Computed values

Calculations on InNSr (space group P4/nmm, no. 129) with SG4 yield a volume per atom of 20.3 A^3/atom. Calculations on Y4ZrCu (space group P4/mmm) with vdW-DF2 yield a volume per atom of 28.3 A^3/atom. Calculations on B4Ir2Ta (space group Immm, no. 71) with PET-OMat-S (machine-learned potential) yield a volume per atom of 9.8 A^3/atom. With GAM, we obtain for Mg2GeSiN4 (space group I-4) a volume per atom of 11.4 A^3/atom. With HISS, we obtain for BrCl3Fr6H2 (space group Cm, no. 8) (+1.5% biaxial strain parallel to (100)) a volume per atom of 43.3 A^3/atom. Calculations on Au5Ca (space group F-43m, no. 216) with r2SCAN+rVV10 yield a volume per atom of 19.5 A^3/atom. Calculations on θ-tantalum(III) nitride (space group P-6m2, no. 187) (-0.75% biaxial strain parallel to (10-10)) with r2SCAN yield a volume per atom of 10.7 A^3/atom. Measurements on unstrained TaN (P-6m2) find a volume of 10.78 Å³/atom (diffraction). With PBEsol, we obtain for HfTi2Zn (space group I4/mmm, no. 139) a volume per atom of 16.8 A^3/atom.